Calculated properties

At the LDA level, rock-salt barium selenide [Fm-3m] (remark: without LO-TO splitting) shows a highest-frequency Γ mode without LO–TO splitting of 113 1/cm. Measurements on BaSe (Fm-3m) find a highest zone-centre phonon of 100 cm⁻¹ (infrared reflection TO mode).
At the MACE-MPA-0+D3(BJ) (machine-learned potential) level, GaInP2 [P3m1] (-3% biaxial strain parallel to (0001)) (remark: without LO-TO splitting) shows a highest-frequency Γ mode without LO–TO splitting of 378 1/cm. In experiments on unstrained GaInP2 (alloy, F-43m), the highest zone-centre phonon is 372 cm⁻¹ (infrared transmission).
At the PBEsol level, Ba3HfO9Ti2 [Cmm2] (remark: without LO-TO splitting) shows a highest-frequency Γ mode without LO–TO splitting of 756 1/cm.
According to PBE, Ca2AuAs [Fm-3m] (+1.5% biaxial strain in the (110) plane) (remark: without LO-TO splitting) has a highest-frequency Γ mode without LO–TO splitting of 190 1/cm.
According to PBE, RuSi2 [Fm-3m] (fixed NiSi2 cell) (remark: without LO-TO splitting) has a highest-frequency Γ mode without LO–TO splitting of 348 1/cm.
At the PBEsol level, cubic KTO (remark: without LO-TO splitting) shows a highest-frequency Γ mode without LO–TO splitting of 528 1/cm. When it is measured, the highest zone-centre phonon is 546 cm⁻¹ (single crystal, 300 K, hyper-Raman scattering).
At the PBEsol level, AlCu2InO4 [P-3m1] (remark: without LO-TO splitting) shows a highest-frequency Γ mode without LO–TO splitting of 748 1/cm.
At the MACE-MPA-0 (machine-learned potential) level, AgCu3In2 [Amm2] (remark: without LO-TO splitting) shows a highest-frequency Γ mode without LO–TO splitting of 174 1/cm.
According to PET-OMAD-S (machine-learned potential), Bi2CaSn [P4/mmm] (remark: without LO-TO splitting) has a highest-frequency Γ mode without LO–TO splitting of 152 1/cm.
At the PET-OMat-S (machine-learned potential) level, AlInN2 [P3m1] (-1% axial strain in the [0001] direction) (remark: without LO-TO splitting) shows a highest-frequency Γ mode without LO–TO splitting of 704 1/cm.
According to GFN1-xTB (tight binding), titania [Pnma] (remark: doubtful: it relaxed to a cell whose proportions differ from the given one's by over 8%; without LO-TO splitting) has a highest-frequency Γ mode without LO–TO splitting of 818 1/cm. In experiments on TiO2 (rutile, P42/mnm), the highest zone-centre phonon is 826 cm⁻¹ (B2g, highest Raman-active mode).
At the PBE level, SnTe2Zn [P4/mmm] (remark: without LO-TO splitting) shows a highest-frequency Γ mode without LO–TO splitting of 96 1/cm.
According to SevenNet-0 (machine-learned potential), Ca2LaTaO6 [Pmm2] (remark: without LO-TO splitting) has a highest-frequency Γ mode without LO–TO splitting of 799 1/cm.
At the Stillinger-Weber (force field) level, Hg3STe2 [P3m1] (remark: without LO-TO splitting) shows a highest-frequency Γ mode without LO–TO splitting of 320 1/cm.
At the LDA level, BeSiZr [P63/mmc] (-2% biaxial strain parallel to (11-20)) (remark: without LO-TO splitting) shows a highest-frequency Γ mode without LO–TO splitting of 721 1/cm.
According to PBEsol, IrMoSi [F-43m] (remark: without LO-TO splitting) has a highest-frequency Γ mode without LO–TO splitting of 296 1/cm.